DFT results

- NbWGe<sub>2</sub>Si<sub>2</sub>(010) slab (Amm2), slab thickness = 4.7 Å: DFT-PBEsol (remark: doubtful: it includes the strain energy of another functional's geometry) E<sub>surf</sub> 1.96 J/m2
- K<sub>2</sub>SnGeSb<sub>2</sub> (P3m1), In at the Sn position (site 1 of 2), 1 out of 8: PBE0 (remark: doubtful) calculated ε(lowest unoccupied) − ε(highest occupied) 0.000 eV, total magnetization of the cell 0.500 Bohr magnetons, maximum site-projected spin moment 0.075 Bohr magnetons
- Al<sub>4</sub>SbPAs<sub>2</sub> (Pm), neutral As-on-P antisite defect, relative to the pure elements, supercell of 32 atoms: DFT-PBE formation energy E<sub>f</sub> 0.15 eV
- HfSn<sub>2</sub>S<sub>5</sub>Se (Cm), nanosheet, 1-layer: r2SCAN+D3(BJ) formation energy per atom -0.87 eV/atom
- LaLuY<sub>2</sub>N<sub>3</sub>F<sub>3</sub> (Pm): DFT-PBE (remark: doubtful: the cell and its end members may not have kept one structure) formation energy referenced to the Pm phases of La<sub>2</sub>Y<sub>2</sub>N<sub>3</sub>F<sub>3</sub> and Lu<sub>2</sub>Y<sub>2</sub>N<sub>3</sub>F<sub>3</sub> 14.97 meV/atom
- Ga2AlNP2 (Cm), (010) surface, 7.3 Å film: PBE0@PBE calculated band-gap energy 3.25 eV
- Al<sub>5</sub>GaAs<sub>6</sub>(10-10) slab (P31m), slab thickness = 12.1 Å: DFT-PBE CBM depth below vacuum 3.98 eV
- BaSrPb<sub>6</sub> (Fm-3m): PET-OMAD-S (machine-learned potential) volume per atom 31.1 Å³ per atom
- HfZrSn<sub>2</sub>S<sub>8</sub> (Pm): SevenNet-0+D3(BJ) (machine-learned potential) lowest Γ-point phonon frequency excluding acoustic modes (imaginary reported as negative) 46.93 cm⁻¹
- InAlPAs(11-20) slab (P3m1), slab thickness = 10.3 Å: revPBE (remark: doubtful: it includes the strain energy of another functional's geometry) E<sub>surf</sub> 0.42 J/m2
- Zn<sub>2</sub>La (Fd-3m), neutral H interstitial, Zn-rich environment, 24 atoms per supercell: DFT-PBE (remark: doubtful) formation energy E<sub>f</sub> 0.02 eV
- Al<sub>5</sub>P<sub>4</sub>As (R3m), neutral Al vacancy (site 3 of 5), 30-site supercell: r2SCAN+D3(BJ) (remark: doubtful: the moment doesn't fit the electron count, so bands are partly filled on this k-mesh) total magnetization of the cell 2.565 Bohr magnetons, maximum site-projected spin moment 0.253 Bohr magnetons
- Si<sub>2</sub>GeSn (P3m1): DFT-PBE lattice parameter along the a axis 4.114 angstrom, cell length c 6.795 angstrom
- Co<sub>2</sub>CSe(100) slab (Pmn2<sub>1</sub>), slab thickness = 7.0 Å: DFT-PBE E<sub>surf</sub> 0.60 J/m2
- cubic indium(III) nitride, Sn at the In position, 1 out of 16: SevenNet-0 (machine-learned potential) substitution energy E<sub>sub</sub> -0.11 eV
- CsMn2P2 (I4/mmm), (101) surface, 7.3 Å film: DFT (LDA) E<sub>vac</sub> − E<sub>F</sub> 3.83 eV
- cubic strontium titanium oxide (Pm-3m), Ni at the Ti position, 1 out of 7: DFT-r2SCAN lattice parameter along the a axis 3.890 angstrom, average of the 6 shortest interatomic distances from the doping site 1.897 angstrom, ΔV<sub>atom</sub>/V<sub>atom</sub> -1.777 %
- PtNiSi<sub>2</sub> (Pmc2<sub>1</sub>): DFT-r2SCAN lattice parameter along the a axis 3.444 angstrom, b lattice parameter 5.812 angstrom, cell length c 5.382 angstrom, ρ 9.555 g cm⁻³, average nearest-neighbor distance 2.317 angstrom, shortest interatomic contact 2.294 angstrom
- zinc-blende aluminium nitride, In at the Al position, 1 out of 27: DFT-PBE lattice parameter along the a axis 4.429 angstrom, average of the 4 shortest interatomic distances from the doping site 2.106 angstrom, ΔV<sub>atom</sub>/V<sub>atom</sub> 1.579 %
- InGaSeTe (P3m1): SevenNet-0+D3(BJ) (machine-learned potential) (remark: without LO-TO splitting) highest Γ-point phonon frequency 239 cm⁻¹
- LiMg<sub>2</sub>Sn (Cm): DFT (LDA) electronic density of states near the Fermi level (within about 0.2 eV) 0.331 states/eV per atom, Fermi velocity averaged over the Fermi surface 8.956 10⁵ m/s
- tetragonal silicon(IV) sulfide: PET-OMAD-S (machine-learned potential) volume per atom 21.8 Å³ per atom [measured: volume = 21.34 Å³/atom (diffraction)]
- HgCdSTe(11-20) slab (P3m1), slab thickness = 6.6 Å: DFT-HSE06 CBM depth below vacuum 3.94 eV
- VO2, (100) film, about 9 Å thick, with S for the outermost O: DFT-PBE E<sub>vac</sub> − E<sub>F</sub> 5.90 eV
- NbSb<sub>2</sub> (niobium diantimonide) (C2/m), (010) facet, slab thickness = 5.4 Å: DFT-r2SCAN electronic density of states near the Fermi level (within about 0.2 eV) 0.631 states/eV per atom
- cubic sodium tetrathiophosphate(001) slab, slab thickness = 17.3 Å: PBE+D3(BJ) (remark: doubtful: it includes the strain energy of another functional's geometry) E<sub>surf</sub> 0.49 J/m2
- Sr<sub>2</sub>AgO<sub>4</sub> (I4/mmm): vdW-DF volume per atom 15.9 Å³ per atom
- TaTe<sub>4</sub> (tantalum tetratelluride) (P4/mcc), (100) facet, slab thickness = 6.6 Å: DFT-r2SCAN E<sub>vac</sub> − E<sub>F</sub> 4.64 eV
- CsNaF<sub>2</sub>(11-20) slab (R-3m), slab thickness = 9.5 Å: DFT-PBE E<sub>surf</sub> 0.15 J/m2
- CaGaAl<sub>2</sub>As (P3m1): DFT (LDA) electronic density of states near the Fermi level (within about 0.2 eV) 0.231 states/eV per atom
- hcp copper(0001) slab, slab thickness = 10.5 Å: DFT-PBE E<sub>vac</sub> − E<sub>F</sub> 4.77 eV [measured: Cu (Fm-3m): work function = 4.7 eV (photoelectric)]
- InAl<sub>2</sub>BSb<sub>4</sub>(11-20) slab (R3m), slab thickness = 6.3 Å: DFT-r2SCAN (remark: doubtful) electronic density of states near the Fermi level (within about 0.2 eV) 0.146 states/eV per atom